- Au2BrI [P42cm, No. 101]: HISS theoretical band gap 2.58 eV
- (010)-oriented Ni6GaAl5 surface [Cmmm, No. 65], 18.3 Å thick layer: DFT-r2SCAN work function 4.82 eV
- (100)-oriented Rb2UO4 surface [I4/mmm, No. 139], 8.7 Å thick layer: DFT-PBEsol surface energy 0.56 J/m2
- Ti2SbS [R3m], As substituting for Sb, 1 in 16: DFT (LDA) (remark: doubtful: it includes the strain energy of another functional's geometry) substitution energy -0.52 eV
- (10-11)-oriented Ag3Cu2 surface [R-3m, No. 166], 12.0 Å thick layer: DFT (LDA) work function 4.51 eV
- BeZnSe2, (010) slab, around 8 Å thick, {110} surface in the parent cubic setting, substitutional Te on the outermost Se sites: DFT-HSE06 theoretical smallest direct gap 2.083 eV
- (100)-oriented Mn3Co4Ga surface [I4/mmm, No. 139], 7.9 Å thick layer: DFT-PBEsol surface energy 2.66 J/m2
- Mn2CoSi [I4/mmm, No. 139]: PBEsol+DMFT largest lasting moment of a d shell in the paramagnet 2.931 μB, largest instantaneous moment of a d shell 3.225 μB
- Ti2Nb2In, (010) film, about 11 Å thick (on the ordered crystal's own axes), with Ga for the outermost In: DFT-PBEsol density of states within about 0.2 eV of the Fermi level 1.239 states/eV per atom, spin polarisation near the Fermi level 2.43 %, largest spin moment on one atom 0.098 μB
- (110)-oriented La2AuGe surface [Fm-3m, No. 225], 5.3 Å thick layer: optPBE-vdW theoretical band gap 0.00 eV
- Pd3In7 [Im-3m], Hf substituting for In (7-fold site), 1 in 28: DFT-r2SCAN substitution energy 0.58 eV
- Au3In3S3Te2Se [Cm, No. 8]: PBEsol+D3(BJ) theoretical band gap 0.00 eV
- Nb6MnRh [Pm-3, No. 200], neutral Mn-on-Nb antisite (MnNb), 32-atom host supercell, chemical potentials taken from the elemental phases: MACE-MPA-0 (machine-learned potential) formation energy 0.60 eV
- SbTaO4 [Cmc21, No. 36]: DFT-PBEsol theoretical band gap 2.62 eV; vs experimental value: SbTaO4 (Pna21): band gap 3.7 eV (powder, diffuse reflectance)
- Zn6S5Se [P31m, No. 157], neutral Zn vacancy (VZn) (site 2 of 3), 36-atom host supercell, chemical potentials taken from the elemental phases: DFT-r2SCAN formation energy 4.33 eV
- Cu9Al2Ge [P4/mmm, No. 123], neutral interstitial O atom (O_i), 48-atom host supercell, chemical potentials taken from the elemental phases: r2SCAN+D3(BJ) formation energy -0.85 eV
- (101)-oriented Zr2N2O surface [I4/mmm, No. 139], 3.8 Å thick layer: HISS ionization energy 6.13 eV
- Ti2GaN [P63/mmc, No. 194], In incorporated on the Ti sublattice (InTi), doped with 25% indium: DFT-r2SCAN lattice constant a 3.064 Å, lattice constant c 15.15 Å, mean distance from the doped site to its 3 nearest neighbours 3.064 Å, change in volume per atom 19.46 %
- MoNi2, (001) slab, approximately 8 Å in thickness, {0001}-oriented in the parent hexagonal frame, copper in place of the outermost nickel: DFT-r2SCAN density of states within about 0.2 eV of the Fermi level 0.513 states/eV per atom
- YPt9Ga2 [P4/mmm, No. 123]: vdW-DF2 density of states within about 0.4 eV of the Fermi level 0.571 states/eV per atom
- ZrPd14Au [P4/mmm, No. 123], neutral Pd vacancy (VPd) (site 5 of 5), 32-atom host supercell, chemical potentials taken from the elemental phases: DFT-PBEsol formation energy 1.57 eV
- Ni6BSn2 [Fm-3m, No. 225], neutral B-on-Ni antisite (BNi), 36-atom host supercell: DFT-r2SCAN mean outward shift of the defect site's first shell of neighbours -0.904 Å, largest shift of a host atom 0.904 Å
- TaWGe [P-62m]: PET-OMat-S (machine-learned potential) shear modulus (Hill average) 97.14 GPa, Young's modulus (Hill average) 254.3 GPa, elastic constant C11 354.8 GPa, elastic constant C12 175.5 GPa, elastic constant C13 159.9 GPa, elastic constant C33 305.1 GPa
- Ga7P2As5 [I-4m2, No. 119], Bi incorporated on the As sublattice (BiAs) (site 3 of 3), 1 out of 10: AM05 theoretical widest gap near the Fermi level 0.515 eV, theoretical gap between filled and empty levels 0.515 eV